{"compound": "RhCu7", "space_group": "Fm-3m", "method": "HSE06", "remark": "without LO-TO splitting", "highest zone-center phonon frequency [cm-1]": 257}
{"compound": "SrAg6F8", "space_group": "R-3", "method": "r2SCAN", "remark": "doubtful: it relaxed to a cell whose proportions differ from the given one's by over 8%; without LO-TO splitting", "highest zone-center phonon frequency [cm-1]": 366}
{"compound": "Ti2AgH2", "space_group": "I4/mmm", "method": "r2SCAN", "remark": "without LO-TO splitting", "highest zone-center phonon frequency [cm-1]": 1360}
{"compound": "ScPdNi4", "space_group": "F-43m", "system": "+1.5% strain applied along the [110] axis", "method": "r2SCAN", "remark": "without LO-TO splitting", "highest zone-center phonon frequency [cm-1]": 362}
{"compound": "Cd6SeS3Te2", "space_group": "C2", "method": "PET-OMAD-S+D3(BJ) (machine-learned potential)", "remark": "without LO-TO splitting", "highest zone-center phonon frequency [cm-1]": 284}
{"compound": "Ag2In3", "space_group": "P-3m1", "method": "HSE06", "remark": "without LO-TO splitting", "highest zone-center phonon frequency [cm-1]": 133}
{"compound": "SnGeAs2", "space_group": "I-42d", "system": "at the lattice parameters of ZnGeAs2", "method": "r2SCAN", "remark": "without LO-TO splitting", "highest zone-center phonon frequency [cm-1]": 272}
{"compound": "SrYRu2Si2", "space_group": "P4mm", "method": "PET-OMat-S (machine-learned potential)", "remark": "without LO-TO splitting", "highest zone-center phonon frequency [cm-1]": 352}
{"compound": "CaLaAl2Si2", "space_group": "P-3m1", "method": "PBEsol", "remark": "without LO-TO splitting", "highest zone-center phonon frequency [cm-1]": 445}
{"compound": "Au2In2Se3S", "space_group": "Pm", "method": "PBEsol+D3(BJ)", "remark": "doubtful: it relaxed to a cell whose proportions differ from the given one's by over 8%; without LO-TO splitting", "highest zone-center phonon frequency [cm-1]": 350}
{"compound": "trigonal AgC2N3", "space_group": "P3_121", "system": "+3% strain applied along the [1-100] axis", "method": "PBEsol", "remark": "without LO-TO splitting", "highest zone-center phonon frequency [cm-1]": 2375}
{"compound": "Cd4BeTe5", "space_group": "R3m", "system": "+2% strain applied along the [0001] axis", "method": "PBEsol", "remark": "without LO-TO splitting", "highest zone-center phonon frequency [cm-1]": 451}
{"compound": "LiInS2", "space_group": "P-4m2", "method": "r2SCAN", "remark": "without LO-TO splitting", "highest zone-center phonon frequency [cm-1]": 369, "observed": "LiInS2 (Pna21): highest zone-centre phonon 400.4 cm⁻¹ (single crystal, polarized infrared reflectivity fit)"}
{"compound": "Ir4Mg4AlB", "space_group": "C2/m", "method": "PET-OMAD-S (machine-learned potential)", "remark": "without LO-TO splitting", "highest zone-center phonon frequency [cm-1]": 684}
{"compound": "BiSBr", "space_group": "P21/m", "system": "-1.6% biaxial strain in the (100) plane", "method": "r2SCAN+D3(BJ)", "remark": "without LO-TO splitting", "highest zone-center phonon frequency [cm-1]": 268, "observed": "unstrained BiSBr (Pnma): highest zone-centre phonon 286.7 cm⁻¹ (Raman spectroscopy)"}
{"compound": "La2W4SiGe3C2", "space_group": "I4mm", "system": "+1.6% uniaxial strain along [110], other dimensions held", "method": "r2SCAN", "remark": "without LO-TO splitting", "highest zone-center phonon frequency [cm-1]": 729}
{"compound": "BaCaSe2O6", "space_group": "R-3", "method": "HSE06", "remark": "without LO-TO splitting", "highest zone-center phonon frequency [cm-1]": 827}
{"compound": "LiSrRhF6", "space_group": "P312", "method": "r2SCAN", "remark": "without LO-TO splitting", "highest zone-center phonon frequency [cm-1]": 550}
{"compound": "ZnSnP2", "space_group": "R3m", "method": "PBEsol", "remark": "without LO-TO splitting", "highest zone-center phonon frequency [cm-1]": 332}
{"compound": "Sr2FeTaO6", "space_group": "Fm-3m", "method": "PET-OMat-S (machine-learned potential)", "remark": "not the ground state; without LO-TO splitting", "highest zone-center phonon frequency [cm-1]": 866}
{"compound": "NiCu2Sn2", "space_group": "P-6m2", "method": "PET-OMat-S (machine-learned potential)", "remark": "without LO-TO splitting", "highest zone-center phonon frequency [cm-1]": 234}
{"compound": "K2LaAgI6", "space_group": "P-3m1", "method": "PBEsol", "remark": "without LO-TO splitting", "highest zone-center phonon frequency [cm-1]": 151}
{"compound": "Al2NP", "space_group": "P3m1", "system": "biaxial ε_∥ = -1%, (0001) plane", "method": "r2SCAN", "remark": "without LO-TO splitting", "highest zone-center phonon frequency [cm-1]": 749}
{"compound": "rock-salt CaO", "system": "biaxial ε_∥ = -2%, (110) plane", "method": "r2SCAN", "remark": "without LO-TO splitting", "highest zone-center phonon frequency [cm-1]": 341, "observed": "unstrained CaO (Fm-3m): highest zone-centre phonon 311 cm⁻¹"}